compound & space group & system & functional & remark & result & experimental value \\
\hline
PdCu2Sn2 & P-6m2 & Pt substituting for Pd, 1 in 6 & HSE & doubtful: it includes the strain energy of another functional's geometry & substitutional energy 0.01 eV & - \\
Al$_{2}$GaN$_{3}$(100) surface & I$\bar{4}$m2 & 9.4 Å film & AM05 & - & calculated minimum vertical band gap 2.582 eV & Al2GaN3 (alloy, P63mc): band gap = 4.87 eV (film, optical transmittance and reflectance) \\
AuCu2Zn & I4/mmm & (100) surface, 3.8 Å film & GGA-PBEsol & doubtful: the k-mesh, or the interpolation on it, may be too coarse & N(E) within ~0.2 eV of E$_{F}$ 0.438 states/eV per atom & - \\
Y2CI2 & P-3m1 & sheet, 2 layers & optB86b-vdW & - & electron effective mass m* 0.31 m_e & - \\
V3Al & P4/mmm & Fe substituting for V (9-fold site), 1 in 24 & r2SCAN+rVV10 & doubtful & N(E) within ~0.4 eV of E$_{F}$ 0.581 states/eV per atom; near-E$_{F}$ spin polarization 4.36 %; net μ$_{spin}$ per cell 3.628 Bohr magnetons; maximum site-projected spin moment 2.398 Bohr magnetons & - \\
MgSr$_{2}$S$_{3}$(10$\bar{1}$0) surface & P$\bar{3}$m1 & 10.5 Å film & HISS & - & CBM depth below vacuum 2.52 eV & - \\
ordered CdS$_{0.5}$Te$_{0.5}$(010) surface & Pmc2$_{1}$ & 22.5 Å film & MS1 & - & CBM depth below vacuum 4.34 eV & - \\
RuB(100) surface & Immm & 5.8 Å film & HSE & - & calculated bandgap 0.00 eV & - \\
InZrSc$_{2}$(100) surface & I4/mmm & 8.8 Å film & DFT-LDA & - & N(E) within ~0.2 eV of E$_{F}$ 1.795 states/eV per atom & - \\
SrH$_{2}$PbO$_{2}$Br$_{2}$(010) surface & Cm & 10.1 Å film & r²SCAN & - & CBM depth below vacuum 2.06 eV & - \\
CuNiCa$_{3}$ & P2$_{1}$/m & - & r²SCAN & - & formation enthalpy -0.02 eV/atom & - \\
HgZnCd$_{4}$S$_{3}$Te$_{3}$ & Cm & - & Stillinger-Weber (force field) & - & transverse wave speed c$_{T}$ in a polycrystalline solid 2.028 km/s; elastic Debye temperature θ$_{D}$ 222.0 K & - \\